formula & symmetry & system & functional & remark & result & observed \\
\hline
Mg2LaNbO6 & R3 & - & r²SCAN+rVV10 & - & V/N 12 Å³ per atom & - \\
ScAuAg & P4/mmm & - & LDA (VWN) & - & DOS near E$_{F}$ (about ±0.4 eV) 0.391 states/eV per atom & - \\
SrCaPt2Al & Imm2 & - & PBEsol & - & incompressibility 79 GPa & - \\
KLi2LaP2 & P-3m1 & - & HSE06 & - & conduction-band effective mass 0.80 m₀ & - \\
Sc$_{2}$ZrN$_{3}$ & Immm & -1.5% axial strain in the [010] direction & HSE12s & - & DOS near E$_{F}$ (about ±0.2 eV) 0.158 states/eV per atom; strain energy E$_{s}$ 3.894 meV/atom; axial stress under uniaxial loading (tensile positive) -7.451 GPa & - \\
SrPdRhGe$_{2}$ & I$\bar{4}$m2 & cell parameters taken from CaPdRhGe$_{2}$ & r2SCAN & - & ρλ along the c-axis 16.55 10⁻¹⁶ Ω m² & - \\
Sc3As2S & Immm & - & LDA & - & wavenumber of the lowest-lying optical phonon at the Brillouin zone centre (negative if imaginary) 114.5 1/cm & - \\
Sr$_{2}$SSe & R3m & - & r2SCAN & - & wavenumber of the lowest-lying optical phonon at the Brillouin zone centre (negative if imaginary) 93.56 1/cm; mean phonon thermal conductivity κ$_{ph}$ at a temperature of 300 K 4.737 W/(m K); basal-plane (⊥ c) lattice thermal conductivity at T = 300 K 5.029 W/(m K); phonon thermal conductivity along the c-axis at 300 K 4.152 W/(m K); κ$_{l}$,avg (300 K, no isotope scattering) 4.820 W/(m K) & - \\
VSn & P6/mmm & - & RPA@r²SCAN & - & enthalpy of formation -0.1 eV per atom & - \\
AlSb & P6$_{3}$/mmc & - & PET-MAD-S 1.6 (machine-learned potential) & - & V/N 23 Å³ per atom & AlSb (F-43m): volume = 28.86 Å³/atom (diffraction) \\
Mn$_{2}$OSe & I$\bar{4}$2d & - & TPSSh & not the ground state & highest spin magnetic moment among all atomic sites 4.499 μB & - \\
CO$_{2}$ & C2 & biaxially strained by -2% in the (001) plane & AM05 & - & calculated min. direct gap 7.859 eV & - \\
alpha-O & C2/m & at 3 gigapascals & HSE06+D3(BJ) & - & calculated VBM–CBM gap 4.1 eV & - \\
Sr$_{2}$SiN$_{2}$F$_{2}$ & P$\bar{3}$m1 & - & PET-MAD-S 1.6 (machine-learned potential) & without LO-TO splitting & ω$_{max}$(Γ) 1322 1/cm & - \\
ZrRu$_{4}$Al$_{3}$ & P4/mmm & - & HSE06 & - & incompressibility 214 GPa & - \\
MgHfRuAu & F$\bar{4}$3m & - & HSE06 & - & DOS near E$_{F}$ (about ±0.2 eV) 0.471 states/eV per atom; ⟨v$_{F}$⟩ 6.466 10⁵ m/s; C$_{11}$ 126.5 GPa; C$_{12}$ 166.3 GPa; C$_{44}$ 76.84 GPa & - \\
cubic Zr$_{2}$C & Fd$\bar{3}$m & - & rMS-RPBEl & - & DOS near E$_{F}$ (about ±0.4 eV) 0.410 states/eV per atom & - \\
PdP$_{2}$O$_{6}$ & Pmna & -1.5% axial strain in the [100] direction & PBEsol & - & wavenumber of the lowest-lying optical phonon at the Brillouin zone centre (negative if imaginary) 36.46 1/cm & - \\
Ga$_{5}$P$_{2}$As$_{2}$Sb & Imm2 & - & mTASK & - & m$_{h}$* (harmonic average over directions) 0.250 m₀ & - \\
BaSrZnMoO$_{6}$ & F$\bar{4}$3m & - & TM & - & V/N 13 Å³ per atom & - \\
W$_{3}$NbRh$_{2}$ & Fmm2 & - & HSE06 & - & enthalpy of formation 0.0 eV per atom & - \\
Y$_{2}$Ga$_{2}$Se & C2/m & - & HSE06 & - & DOS near E$_{F}$ (about ±0.4 eV) 0.198 states/eV per atom & - \\
GaAl$_{4}$P$_{2}$As$_{3}$ & I$\bar{4}$m2 & +0.75% axial strain in the [110] direction & PBEsol & - & strain energy E$_{s}$ 0.300 meV/atom; axial stress under uniaxial loading (tensile positive) 0.594 GPa & - \\
CuAl$_{2}$AsTe$_{2}$ & I$\bar{4}$m2 & - & LDA & - & V/N 25 Å³ per atom & - \\
Fr$_{2}$BaSrF$_{6}$ & Fm$\bar{3}$m & biaxially strained by -2% in the (111) plane & r2SCAN & doubtful: the cell may not be fully relaxed & V/N 24 Å³ per atom & - \\
BaNb2O6 & C2/m & -2.4% uniaxial strain along [001], other dimensions held & HISS+SOC & - & calculated VBM–CBM gap 5.8 eV & unstrained BaNb2O6 (C2221): band gap = 3.84 eV (powder, diffuse reflectance) \\
Y$_{2}$Ir$_{2}$In & Immm & - & optB88-vdW & - & DOS near E$_{F}$ (about ±0.2 eV) 0.684 states/eV per atom & - \\
AlTiPt$_{6}$ & P4/mmm & - & HSE06 & - & enthalpy of formation -1.0 eV per atom & - \\
ScTeBr & C2/m & - & r2SCAN & - & calculated VBM–CBM gap 1.5 eV & - \\
B$_{2}$PAs & P$\bar{4}$m2 & at 12 gigapascals & r2SCAN & without LO-TO splitting & ω$_{max}$(Γ) 820 1/cm & - \\
Pt$_{2}$SiGe$_{3}$ & P3m1 & - & r2SCAN & - & DOS near E$_{F}$ (about ±0.2 eV) 0.390 states/eV per atom & - \\
Pd$_{2}$AuIn$_{2}$ & P3m1 & - & PET-OMat-S (machine-learned potential) & - & V/N 20 Å³ per atom & - \\